First-principles data

GGA-PBE run on La2NiO4 (I4/mmm), at 2 GPa finished: a-axis length = 3.965 Å, c = 12.71 Å, volumetric mass density = 6.657 g/cm^3, mean distance to the closest neighbouring atom = 2.200 Å, mean bond length between the Ni site and its 4 nearest neighbours = 1.983 Å; vs observed: La2NiO4 (Fmmm) at ambient pressure: density = 7.02 g/cm³ (powder, 298 K, from literature cell parameters, X-ray density); La2NiO4 (K2MgF4 type, I4/mmm) at ambient pressure: a = 3.855, c = 12.652 Å
PBE+D3(BJ) run on hexagonal AlBN2 (P-6m2, hexagonal) finished: theoretical band gap Eg = 2.33 eV
r²SCAN run on KNa3Cr2F12 (P-4m2) finished: maximum spin magnetic moment on a single atom = 1.950 μ_B
HSE06+D3(BJ)-ATM run on tetragonal ordered Hf0.75Ti0.25O2 (I-42m, tetragonal), at the lattice parameters of Hf3ZrO8 finished: theoretical band gap Eg = 5.03 eV
GGA-PBEsol run on defect chalcopyrite ZnIn2Se4, (001)-plane biaxial strain: -2% finished: volume per atom = 25.9 A^3/atom; vs observed: unstrained ZnIn2Se4 (I-4): volume = 26.60 Å³/atom (diffraction)
MACE-MPA-0 (machine-learned potential) run on tetragonal LaYAu2Bi4 (P4mm, tetragonal) finished: formation enthalpy = -0.60 eV atom⁻¹
GGA-PBE run on hcp Mg (P63/mmc, hexagonal), (11-20)-plane biaxial strain: -3.6% finished: volume per atom = 22.0 A^3/atom; vs observed: unstrained Mg (P63/mmc): volume = 23.79 Å³/atom (diffraction)
PET-OMat-S (machine-learned potential) run on monoclinic Sc2AlIn3N6 (P2/m, monoclinic) finished: volume per atom = 11.8 A^3/atom
LDA run on trigonal TaMoN2 (P-3m1, trigonal) finished: average DOS within approximately ±0.2 eV of the Fermi level = 0.399 states/eV per atom, mean magnitude of the group velocity on the Fermi surface = 6.056 10⁵ m/s
GGA-PBE run on rhombohedral PbZnTe2 (R-3m, rhombohedral), at the lattice parameters of CdZnTe2 finished: mean distance to the closest neighbouring atom = 2.909 Å, mean bond length between the Pb site and its 6 nearest neighbours = 3.137 Å
LDA run on Y2C2IBr, 2D slab (remark: doubtful) finished: electron work function = 4.84 eV
MACE-MPA-0 (machine-learned potential) run on rhombohedral KHP2O6 (R32, rhombohedral) (remark: without LO-TO splitting) finished: highest-frequency Γ mode without LO–TO splitting = 1088 cm-1
LDA run on rhombohedral ordered Ge0.75Si0.25 (R3m, rhombohedral) finished: minimum optical phonon frequency ω_min at the Γ point (imaginary modes negative) = 65.27 cm-1
r²SCAN run on ordered NbSe0.5Te1.5, 2D slab, +0.8% uniaxial strain along the shortest lattice vector finished: electron work function = 5.28 eV
GGA-PBE run on tetragonal ScBa2TaO6 (P4/mmm, tetragonal), P4/mmm site ordering, fraction of unlike pairs = 33% finished: volume per atom = 14.4 A^3/atom
LDA run on wurtzite AlSb (remark: without LO-TO splitting) finished: highest-frequency Γ mode without LO–TO splitting = 324 cm-1; vs observed: AlSb (F-43m): highest zone-centre phonon = 319 cm⁻¹ (infrared reststrahlen reflectivity)